DFT results

| Compound | Space group | Case | Theory | K0 [GPa] | experimental value |
|---|---|---|---|---|---|
| Co2PdNi3 | #156 | - | PET-OMat-S (machine-learned potential) | 186 | - |
| Ge | - | - | r²SCAN | 74 | bulk modulus 75 GPa (4-coordinated) |
| Zr2HfNb2N5 | #160 | - | PET-OMAD-S (machine-learned potential) | 258 | - |
| InGa3AlSb5 | #160 | - | GGA-PBE | 43 | - |
| YPb3 | #221 | - | GGA-PBEsol | 57 | - |
| TiTaRuPt | #47 | - | GGA-PBEsol | 247 | - |
| Ti2VC3 | #139 | - | MACE-MPA-0 (machine-learned potential) | 297 | - |
| GaSc5N6 | #187 | - | GGA-PBEsol | 171 | - |
| FePt2Ni | #187 | - | SevenNet-l3i5 (machine-learned potential) | 296 | - |
| Ge2Si | #12 | - | r²SCAN | 82 | - |
| LuHf2Zr | #25 | - | SevenNet-0 (machine-learned potential) | 86 | - |
| Pb2HfTiO6 | #99 | - | GGA-PBEsol | 124 | - |
| Sc2InN3 | #139 | - | GGA-PBEsol | 199 | - |
| Sb | Pm-3m | - | SCAN | 62 | Sb (R-3m): bulk modulus 40.43 GPa (298 K, isothermal) |
| Hf3S4Se2 | #164 | - | PBE+D3(BJ) | 37 | - |
| L12 YAl3 | - | - | GGA-PBEsol | 81 | - |
| tetragonal PtS | - | - | GGA-PBE | 131 | - |
| wurtzite CdTe | #186 | - | r2SCAN+SOC | 40 | CdTe (F-43m): bulk modulus 42.9 GPa |
| Mg2TiGeO6 | #146 | - | SevenNet-l3i5+D3(BJ) (machine-learned potential) | 175 | - |
| NbAs | #109 | on the lattice of NbP | PET-OMAD-S (machine-learned potential) | 251 | NbAs (tetragonal, I41md): bulk modulus 179.6 GPa (powder, 300 K, high-pressure XRD) |
| simple cubic Se | #221 | - | r²SCAN | 78 | Se (P3121): bulk modulus 8.3 GPa (298 K) |
| B2 ScAl | Pm-3m | on the lattice of ScPt | rev-vdW-DF2 | 104 | - |
| K2TaBiO6 | #38 | - | MACE-MPA-0 (machine-learned potential) | 85 | - |
| TlInSe2 | #140 | - | r²SCAN | 28 | - |